Calculated properties

Formula; Space group; Case; Method; Volume [Å³/atom]; expt.
Al2Se3; P-3m1, trigonal; -; r2SCAN+rVV10; 21.8; Al2Se3 (Cc): volume = 24.63 Å³/atom (diffraction)
CdYKSe3; Cmcm, orthorhombic; -; HSE06+D3; 26.9; -
Mg2CaSb2; P-3m1, trigonal; -; r2SCANh; 28.4; volume = 28.51 Å³/atom (diffraction)
Sn3Pd5; Cmmm, orthorhombic; -; r2SCAN; 17.1; -
Sc3P2Se; P-3m1, trigonal; -; r2SCAN; 19.3; -
scheelite-type ZrGeO4; -; -; r2SCAN; 10.5; volume = 10.41 Å³/atom (diffraction)
Pd2Ca4SrSb; I4/mcm, tetragonal; without spin polarization; r2SCAN; 28.7; -
Au3Te6Se4; P-1; -; r2SCAN+rVV10; 27.6; -
Fe3Al2Ge; P63/mmc; -; r2SCAN; 13.1; -
Cu7Pd; Cmmm, orthorhombic; -; r2SCAN; 11.9; -
SnMgK2S4; C2, monoclinic; without spin polarization; r2SCAN+rVV10; 27.2; -
NbInSrBaO6; F-43m, cubic; -; HSE06; 13.9; -
BeNi20La15P20O10; I4/m, tetragonal; without spin polarization; r2SCAN; 16.3; -
InMgCuTe3; I-42d, tetragonal; -; HSE06; 31.6; -
Zn2In2O5; R3m; -; r2SCAN; 12.9; -
chalcopyrite AgAlSe2; I-42d; -; r2SCAN; 24.6; volume = 23.83 Å³/atom (diffraction)